Computed values

| compound | symmetry | case | method | remark | magnetic moment per atom [μB/atom] | measured |
|---|---|---|---|---|---|---|
| CmPt2 | Fd-3m | +0.5% uniaxial strain along [111] | rVV10 | - | 2.32 | - |
| HfZrVTe6 | R3 | - | rVV10 | - | 0.18 | - |
| Fe₃S₄ | C2/m | fixed Fe₃Se₄ cell | PBEsol | - | 0.57 | unstrained Fe3S4 (Fd-3m): saturation moment per atom 0.5343 μB (powder, 5 K, magnetometry) |
| RuPtAgAl | F4̄3m | - | r2SCAN+SOC | - | 0.26 | - |
| Fe₄Ga₃Ge | R3 | - | PBEsol | - | 0.87 | - |
| CdNi₅ | P6̄2m | - | MS-PBEl | - | 0.43 | - |
| MgV₂TaO₆ | R3 | - | r2SCAN-L | - | 0.50 | - |
| V₂Co₄PtGeSi₄ | I4mm | external pressure of 10 GPa | PBEsol | - | 0.00 | - |
| Ba4ZrTaRu2O12 | R-3m | +0.5% biaxial strain in the (0001) plane | r2SCAN | - | 0.15 | - |
| Ba₂RuPbS₆ | P4/mmm | external pressure of 4 GPa | r2SCAN | - | 0.31 | - |
| Mn₂NiMoO₆ | R3 | - | r2SCAN | doubtful | 0.80 | - |
| GdCuGe | P6₃/mmc | - | r2SCAN | - | 2.36 | - |
| Mn₄GeC₂As | P6̄m2 | - | r2SCAN | - | 1.15 | - |
| Co₃Pd | Pmmn | - | LDA | - | 1.36 | - |
| V₁₀FeCo | I4/mmm | fixed Nb₁₀FeCo cell | PBEsol | doubtful | 0.02 | - |
| MnPd₄CuGa₂ | P4/mmm | external pressure of 6 GPa | PBEsol | - | 0.00 | - |
| ordered Zr₀.₅Ti₀.₅Co | Fm3̄m | under biaxial strain of -1.6% in the (111) plane | N12 | - | 0.20 | - |
| Co5Pd4Ni | P3m1 | - | r2SCAN | - | 1.18 | - |
| NiCuPt | Imma | external pressure of 4.5 GPa | r2SCAN | - | 0.26 | - |
| NpCuPO | P4/nmm | uniaxially strained by +0.8% along [001] | PBEsol+SOC | - | 0.67 | - |
| Y₃MoSe₆ | R3̄ | - | HSE06 | doubtful | 0.30 | - |
| Mn₄N | Pm3̄m | uniaxially strained by -1.6% along [111] | LDA | - | 0.33 | unstrained Mn4N (Pm-3m): saturation moment per atom 0.2 μB |
| RbSmO₂ | R3̄m | uniaxially strained by -0.75% along [0001] | PBEsol | - | 1.25 | - |
| InMnI3 | C2/m | - | rev-vdW-DF2 | - | 1.00 | - |
| Ni₃Cd | I4/mmm | ferromagnetically ordered | r2SCAN | - | 0.32 | - |
| NiOF₃ | C2/m | - | r2SCAN | - | 0.40 | - |
| Mo₂VSe₂Te₄ | P3m1 | under biaxial strain of +2% in the (0001) plane | LDA | - | 0.08 | - |
| VNi | Pm3̄m | - | r2SCAN+rVV10 | - | 1.19 | - |
| Fe2Sb3 | R-3c | +1.5% biaxial strain in the (0001) plane, other dimensions held | rVV10 | - | 0.30 | - |
| CoPdAu₂In | P3m1 | +2% axial strain along [0001] at fixed cross-section | r2SCAN | - | 0.00 | - |
| MgFeSn | P4/nmm | moments alternating up-down-up-down | PBEsol | - | 0.00 | - |
| Ir₄CoAl₅ | P4/mmm | under biaxial strain of +2.4% in the (001) plane | MN15-L | - | 0.06 | - |